| Formula | Symmetry | Case | Functional | Remark | Result | measured |
|---|---|---|---|---|---|---|
| monoclinic SrBiO₃ (strontium bismuth oxide) | P2₁/c, no. 14 | +1.5% biaxial strain in the (001) plane | DFT (r2SCAN) | - | a-axis lattice constant 6.047 angstrom; b lattice parameter 6.232 angstrom; lattice constant c 10.38 angstrom; volumetric mass density 7.216 g/cm3; average distance from each atom to its closest neighbor 2.237 angstrom; shortest Bi–neighbor distance in the first coordination shell 2.124 angstrom | SrBiO3 (P21/c): a = 5.948 Å (diffraction refinement in P21/n, on the paper's own axes) |
| alpha-tin | - | - | vdW-DF-cx | - | average volume per atom 35.3 Å³ per atom | volume 34.19 Å³/atom (diffraction) |
| tetragonal CaCo₂As₂ (calcium cobalt arsenide) | I4/mmm, no. 139 | - | DFT-PBEsol | - | E_form -0.61 eV per atom | - |
| wurtzite boron arsenide | P6₃mc, no. 186 | - | GFN1-xTB (tight binding) | - | average volume per atom 13.1 Å³ per atom | BAs (F-43m): volume 13.63 Å³/atom (diffraction) |
| B1 calcium sulfide | - | -1.5% biaxial strain in the (001) plane | optB88-vdW | doubtful | m_e* 0.42 m₀ | - |
| IrCu3 | R-3m | - | SevenNet-0 (machine-learned potential) | - | C44 30.57 GPa; Poisson's ratio from the Hill-averaged bulk and shear moduli 0.380; aggregate compressional wave velocity V_P 4.312 km s⁻¹; speed of sound (shear waves, polycrystal) 1.899 km s⁻¹; θ_D from the mean sound velocity 271.8 K | - |
| monoclinic Co-Pt-Ni compound Co₂Pt₃Ni | C2/m, no. 12 | -0.5% biaxial strain in the (001) plane | DFT-PBEsol | - | computed E_g 0.00 eV | - |
| MnAu2 | I4/mmm | +2.4% biaxial strain in the (001) plane, other dimensions held | optB86b-vdW | - | computed E_g 0.00 eV | - |
| monoclinic Ti₄SiGe₃ | Cm, no. 8 | - | DFT-PBE | - | average volume per atom 17.5 Å³ per atom | - |
| monoclinic Mo₃WS₆Se₂ | Cm, no. 8 | - | r2SCAN+D3(BJ) | - | a-axis lattice constant 25.64 angstrom; b lattice parameter 3.201 angstrom; lattice constant c 5.541 angstrom; volumetric mass density 6.135 g/cm3; average distance from each atom to its closest neighbor 2.420 angstrom; ∠(a, c) of the conventional cell 102.0 deg | - |
| trigonal magnesium germanium nitride | P3m1, no. 156 | - | DFT-PBE | - | minimum optical phonon frequency ω_min at the Γ point (imaginary modes negative) 157.9 1/cm | - |
| orthorhombic BiSbS₃ | Pnma, no. 62 | - | MACE-MPA-0 (machine-learned potential) | - | average volume per atom 26.7 Å³ per atom | - |
| rhombohedral AlInNSb | R3m, no. 160 | +1% biaxial strain in the (0001) plane | DFT (r2SCAN) | - | computed E_g 0.00 eV | - |
| antifluorite lithium telluride | - | - | HSE06@PBE | - | computed E_g 3.13 eV | - |
| hexagonal zinc sulfide | P6₂22, no. 180 | - | PET-OMAD-S (machine-learned potential) | - | minimum optical phonon frequency ω_min at the Γ point (imaginary modes negative) 59.56 1/cm | - |
| rhombohedral germanium carbide | R3̄m, no. 166 | at 6 GPa | GLLB-SC | - | m_e* 0.31 m₀ | - |
| monoclinic ZrTiN₂ (zirconium titanium nitride) | C2/m, no. 12 | C2/m order | PET-OMat-S (machine-learned potential) | - | average volume per atom 10.9 Å³ per atom | - |
| orthorhombic HfTiSi₂ (hafnium titanium silicide) | Cmmm, no. 65 | - | DFT (LDA) | - | a-axis lattice constant 3.700 angstrom; b lattice parameter 4.368 angstrom; lattice constant c 7.553 angstrom; volumetric mass density 7.686 g/cm3; average distance from each atom to its closest neighbor 2.609 angstrom | - |
| tetragonal SnSiO₄ | P4̄2₁m, no. 113 | - | DFT-PBE | - | G_H 121.7 GPa; Hill Young's modulus E_H 304.7 GPa; C11 267.4 GPa; C12 136.7 GPa; C13 148.0 GPa | - |
| orthorhombic InGaN₂ (indium gallium nitride) | Pmn2₁, no. 31 | -2% uniaxial strain along [010] | GFN1-xTB (tight binding) | - | total energy per atom referenced to zero strain 2.016 meV per atom; σ (uniaxial, tension positive) -2.167 GPa | - |
| tetragonal GaInPAs | P4̄m2, no. 115 | +1.5% biaxial strain in the (001) plane | DFT-PBEsol | - | relative change in the (001) interplanar spacing -1.518 % | - |
| orthorhombic HfGeTi₂O₈ | Pmm2, no. 25 | - | GLLB-SC | - | m_e* 0.62 m₀ | - |
| Sc3AlN4 | C2/m | -0.8% biaxial strain in the (001) plane | hybrid DFT (HSE06) | - | computed E_g 1.30 eV | - |
| rhombohedral NiHfO₃ (nickel hafnium oxide) | R3c, no. 161 | - | DFT-PBEsol | - | computed E_g 1.17 eV | - |